formula; symmetry; functional; volume [A^3/atom]; measured
BiInO3; R3c; LDA; 13.8; BiInO3 (Pna21): volume = 13.99 Å³/atom (diffraction)
Mg2AgGaTe4; I-42m; PBEsol; 31.6; -